According to DFT (PBE), a 2D sheet of WMoS4 (under an in-plane biaxial strain of +1.5%) has a mean distance to the nearest neighbour of 2.424 Å, a height between the outermost atoms of 3.102 Å, a shortest distance from W to its first shell of neighbours of 2.420 Å and a longest distance from W to its first shell of neighbours of 2.428 Å.

According to DFT (PBEsol), NiAs-type CuSn (P6_3/mmc, #194) has a density of states within about 0.2 eV of the Fermi level of 0.313 states/eV per atom, a mean Fermi velocity of 11.31 10⁵ m/s, a shear modulus (Hill average) of 40.03 GPa, a Young's modulus (Hill average) of 104.9 GPa, an elastic constant C11 of 133.5 GPa and an elastic constant C12 of 83.15 GPa.

According to MACE-MPA-0 (machine-learned potential), WRuIrCo (Pmmm, #47) (uniaxial strain ε = -0.75% along [100]) has a lowest optical phonon at the zone centre (negative if imaginary) of 114.1 cm⁻¹.

At the DFT (PBE) level, PX-phase PbTiO3 (biaxial ε_∥ = -0.75%, (001) plane) shows a strain normal to the (001) plane of 0.386 %.

At the PET-OMat-S (machine-learned potential) level, antifluorite K2OsBr6 (uniaxial strain ε = -1% along [001]) shows an energy relative to the unstrained cell of 0.097 meV/atom and a uniaxial stress, positive in tension of -0.100 GPa.

At the r2SCAN+D3(BJ) level, P-AuBr shows a hole mass (harmonic mean over directions) of 0.696 m_e.

According to DFT (r2SCAN), IrPt (R-3m) has a volume of 15 Å³/atom.

At the r2SCAN+rVV10 level, Au2BrI (Amm2, #38) (lattice parameters set to Au2ClI values) shows a density of states at the Fermi level of 0.049 states/eV per atom.

At the PW91 level, MgZnO2 (P3m1, #156) (+1% equibiaxial strain in (0001), other strain components zero) shows a hole mass (harmonic mean over directions) of 0.871 m_e, an energy relative to the unstrained cell of 2.350 meV/atom and a mean in-plane stress, positive in tension of 2.830 GPa.

At the DFT-LDA level, YInP2 (P4/mmm) shows a density of states within about 0.2 eV of the Fermi level of 0.388 states/eV per atom and a mean Fermi velocity of 5.433 10⁵ m/s.

At the vdW-DF-cx level, MgCoO2 (P3m1) (remark: not the ground state) shows a volume of 12 Å³/atom.

At the HSE06@PBE level, In3Ga2BN6 (P3m1, #156) shows a theoretical smallest direct gap of 1.116 eV.

According to DFT (PBE), CsNaAu2 (P4/mmm, #123) (remark: without LO-TO splitting) has a highest zone-center phonon frequency of 144 cm-1.

At the PBE+D3(BJ) level, InVTe3 (P3m1, #156) (+2% equibiaxial strain in (0001), other strain components zero) shows a net magnetic moment of 0.4 μB/atom.

At the DFT (PBE) level, Sr3CrN3 (P6_3/m, #176) (P = 5 GPa) shows a volume of 18 Å³/atom.

According to DFT (PBEsol), YSc2In2N5 (Imm2, #44) (+1.6% equibiaxial strain in (001), other strain components zero) has a mean distance to the nearest neighbour of 2.289 Å, a shortest distance from In to its first shell of neighbours of 2.312 Å and a longest distance from In to its first shell of neighbours of 2.407 Å.

At the DFT (PBE) level, Sc2O3 (C2/m, #12) (lattice parameters set to Ga2O3 values) shows a mean distance to the nearest neighbour of 2.014 Å and a mean distance from the Sc site to its first shell of neighbours of 2.081 Å.

At the MACE-MPA-0 (machine-learned potential) level, CuInO2 (P-6m2, #187) shows a formation energy of -1.0 eV/atom.

According to MACE-MPA-0 (machine-learned potential), AuMn2TiO4 (Pmmm) has a volume of 12 Å³/atom.

At the rVV10 level, Ge2VSbTe5 (P3m1, #156) shows a density of states at the Fermi level of 0.504 states/eV per atom, a spin polarisation near the Fermi level of 92.36 % and a largest spin moment on one atom of 2.095 μB.

According to vdW-DF-cx, wurtzite BN has a longitudinal speed of sound in a polycrystal of 16.08 km/s, a transverse speed of sound in a polycrystal of 10.55 km/s and an elastic Debye temperature of 1895 K. Measurements on it find a longitudinal speed of sound of 16000 m/s (wurtzite, orientational average, inelastic X-ray scattering), a transverse speed of sound of 11450 m/s (wurtzite, orientational average, inelastic X-ray scattering) and a Debye temperature of 1400 K (wurtzite, 300 K).

At the DFT (PBE) level, α-GeTe shows a theoretical band gap of 0.6 eV. Experiment gives GeTe (R3m) a band gap of 0.6 eV (distorted rock salt).

At the DFT (PBEsol) level, Cs2AuInI6 (P4/mmm, #123) (remark: doubtful: it includes the strain energy of another functional's geometry) shows a formation energy of -1.0 eV/atom.

At the MACE-MPA-0+D3(BJ) (machine-learned potential) level, PtSSe (P3m1) (P3m1 order with 12% unlike pairs) shows an energy relative to the P3m1 order with 25% unlike pairs of -8.491 meV/atom.